Simulation summary

Crystal	Symmetry	System	Method	Remark	Result	lab value
In3Al2P5	Cm, monoclinic	-	HSE06@PBE	-	calculated largest spacing between adjacent energy levels near the Fermi level 1.916 eV; calculated E_LUMO − E_HOMO 1.916 eV	In3Al2P5 (alloy, P63mc): band gap = 2.23 eV (nanostructure, 300 K, photoluminescence)
ScGa2AlN4	P3m1, trigonal	neutral aluminum-on-gallium antisite (Al_{Ga}) (site 1 of 2), 32-atom cell	HSE06 hybrid DFT	-	calculated largest spacing between adjacent energy levels near the Fermi level 3.727 eV; calculated E_LUMO − E_HOMO 3.727 eV	-
InAl5N6	Cm, monoclinic	magnesium dopant on an aluminum site (Mg_{Al}) (site 5 of 5), 1 in 15	DFT (PBE)	-	calculated largest spacing between adjacent energy levels near the Fermi level 2.466 eV; calculated E_LUMO − E_HOMO 0.000 eV	-
HfZrGe2O8	I-4	Bi substituting for Ge (site 2 of 2), 1 in 4	DFT (PBEsol)	doubtful: the moment doesn't fit the electron count, so bands are partly filled on this k-mesh	calculated largest spacing between adjacent energy levels near the Fermi level 2.164 eV; calculated E_LUMO − E_HOMO 0.000 eV	-
MgZn3O4	Pmm2, orthorhombic	-	HSE06@PBE	-	calculated largest spacing between adjacent energy levels near the Fermi level 2.890 eV; calculated E_LUMO − E_HOMO 2.890 eV	Mg0.25Zn0.75O (alloy, wurtzite, P63mc): band gap = 3.8 eV (film, 300 K, optical absorption)
Rb3KH2F2	I4/mmm, tetragonal	neutral vacant hydrogen site (Vac_{H}), 32-atom cell	revPBE+D3(BJ)	-	calculated largest spacing between adjacent energy levels near the Fermi level 2.197 eV; calculated E_LUMO − E_HOMO 0.591 eV	-
LiSbSn2O6	R3	Nb substituting for Sn (site 1 of 2), 1 in 6	DFT (PBE)	-	calculated largest spacing between adjacent energy levels near the Fermi level 1.238 eV; calculated E_LUMO − E_HOMO 0.000 eV	-
zinc-blende tin carbide	-	-	DFT (PBE)	-	calculated largest spacing between adjacent energy levels near the Fermi level 0.589 eV; calculated E_LUMO − E_HOMO 0.589 eV	-
SnO2	Cmmm	Sb substituting for Sn (site 2 of 2), under +1% of biaxial strain in the (110) plane, 1 in 8	SCAN	-	calculated largest spacing between adjacent energy levels near the Fermi level 0.982 eV; calculated E_LUMO − E_HOMO 0.000 eV	undoped SnO2 (P42/mnm): band gap = 3.6 eV (bulk)
Sr2ZrTiO6	I4/m, tetragonal	-	mBJ	-	calculated largest spacing between adjacent energy levels near the Fermi level 3.615 eV; calculated E_LUMO − E_HOMO 3.615 eV	-
eitelite Na2MgC2O6	-	-	r2SCANh	-	calculated largest spacing between adjacent energy levels near the Fermi level 6.241 eV; calculated E_LUMO − E_HOMO 6.241 eV	-
MgZnGe2O6	R3, rhombohedral	-	PW91	-	calculated largest spacing between adjacent energy levels near the Fermi level 3.120 eV; calculated E_LUMO − E_HOMO 3.120 eV	-
InGaZnO4 (IGZO)	R3m, rhombohedral	neutral gallium-on-indium antisite (Ga_{In}), 28-atom cell	DFT (PBE)	-	calculated largest spacing between adjacent energy levels near the Fermi level 1.137 eV; calculated E_LUMO − E_HOMO 1.137 eV	undoped InGaZnO4 (phase not stated): band gap = 3.4 eV
H4CoO2Cl2	C2/m	Te substituting for Cl, 12.5% Te	HSE06 hybrid DFT	doubtful	calculated largest spacing between adjacent energy levels near the Fermi level 1.609 eV	-
BiSbTe3	R3m, rhombohedral	neutral vacant tellurium site (Vac_{Te}) (next to 3 Sb), 35-atom cell	HSE06@PBE	-	calculated largest spacing between adjacent energy levels near the Fermi level 0.437 eV; calculated E_LUMO − E_HOMO 0.437 eV	-
InGaO3	R3c, rhombohedral	-	PBE0@PBE	-	calculated largest spacing between adjacent energy levels near the Fermi level 4.022 eV; calculated E_LUMO − E_HOMO 4.022 eV	InGaO3 (β-Ga2O3 type, C2/m): band gap = 3.3 eV (approximate)
Ga2MoO6	P4_2/mnm, tetragonal	silicon dopant on a gallium site (Si_{Ga}), 1 in 8	PBEsol0	doubtful	calculated largest spacing between adjacent energy levels near the Fermi level 1.299 eV; net spin magnetic moment per cell 1 Bohr magnetons	-
GeSi3O8	Cmmm, orthorhombic	nitrogen dopant on an oxygen site (N_{O}) (site 3 of 3), 6.25% N	HSE06@PBE	doubtful	calculated largest spacing between adjacent energy levels near the Fermi level 2.951 eV	-
CdZnSe2	P3m1	-	DFT (PBE)	-	calculated largest spacing between adjacent energy levels near the Fermi level 0.644 eV; calculated E_LUMO − E_HOMO 0.644 eV	CdZnSe2 (alloy, F-43m): band gap = 2.1 eV (experimental value quoted from Adachi's 2009 compilation)
Al3B2P5	Cm, monoclinic	-	HSE06 hybrid DFT	-	calculated largest spacing between adjacent energy levels near the Fermi level 1.307 eV; calculated E_LUMO − E_HOMO 1.307 eV	-
MgZnO2	P3m1, trigonal	cadmium dopant on a magnesium site (Cd_{Mg}) (site 1 of 2), 1 in 8	HSE06@PBE	-	calculated largest spacing between adjacent energy levels near the Fermi level 3.113 eV; calculated E_LUMO − E_HOMO 3.113 eV	Mg0.5Zn0.5O (alloy): band gap = 4.5 eV (film, metastable solid solution)
Hf2ZrTiO8	Pm, monoclinic	neutral vacant oxygen site (Vac_{O}) (next to 1 Hf and 2 Zr), 24-atom cell	B3LYP	-	calculated largest spacing between adjacent energy levels near the Fermi level 3.469 eV; calculated E_LUMO − E_HOMO 1.099 eV	-
W4Se5Te3	P1	neutral Se-on-Te antisite (site 1 of 3), 24-atom cell	HSE06@PBE	-	calculated largest spacing between adjacent energy levels near the Fermi level 1.314 eV; calculated E_LUMO − E_HOMO 1.314 eV	-
HfSiO4 (hafnium silicate)	F-43m, cubic	gallium dopant on a silicon site (Ga_{Si}), 1 in 4	DFT (PBEsol)	-	calculated largest spacing between adjacent energy levels near the Fermi level 4.658 eV; calculated E_LUMO − E_HOMO 0.000 eV	undoped HfSiO4 (amorphous): band gap = 6.0 eV
In3GaN4	P3m1, trigonal	-	PBE0	-	calculated largest spacing between adjacent energy levels near the Fermi level 1.591 eV; calculated E_LUMO − E_HOMO 1.591 eV	-
TiHfO4	F-43m, cubic	-	r2SCAN+D3(BJ)-ATM	-	calculated largest spacing between adjacent energy levels near the Fermi level 4.601 eV; calculated E_LUMO − E_HOMO 4.601 eV	TiHfO4 (orthorhombic, Pbcn): optical gap = 3.42 eV (nanostructure, nanocrystalline sputtered film, allowed indirect transition, optical transmission)
α-potassium bifluoride	I4/mcm, tetragonal	oxygen dopant on a fluorine site (O_{F}), 1 in 16	r2SCAN meta-GGA	-	calculated largest spacing between adjacent energy levels near the Fermi level 4.811 eV	-
wurtzite magnesium oxide	P6_3mc, hexagonal	-	DFT (PBE)	-	calculated largest spacing between adjacent energy levels near the Fermi level 3.519 eV; calculated E_LUMO − E_HOMO 3.519 eV	MgO (magnesia, Fm-3m): band gap = 7.8 eV
2H-molybdenum disulfide	P6_3/mmc, hexagonal	under +2.4% of biaxial strain in the (0001) plane	PBEsol0	-	calculated largest spacing between adjacent energy levels near the Fermi level 1.839 eV; calculated E_LUMO − E_HOMO 1.839 eV	-
AlP	I-4m2	Si substituting for P, under -0.8% of biaxial strain in the (001) plane, 1 in 27	PBE0	-	calculated largest spacing between adjacent energy levels near the Fermi level 1.293 eV; calculated E_LUMO − E_HOMO 0.925 eV; net spin magnetic moment per cell 1 Bohr magnetons; maximum atom-resolved spin moment 0.158 Bohr magnetons	undoped AlP (F-43m): band gap = 2.52 eV (0 K, indirect)
β-silicon nitride	-	-	TPSS	-	calculated largest spacing between adjacent energy levels near the Fermi level 4.641 eV; calculated E_LUMO − E_HOMO 4.641 eV	Si3N4 (amorphous): band gap = 5.0 eV (298 K)
GaBP2	P-4m2, tetragonal	-	vdW-DF-C09	-	calculated largest spacing between adjacent energy levels near the Fermi level 0.296 eV; calculated E_LUMO − E_HOMO 0.296 eV	-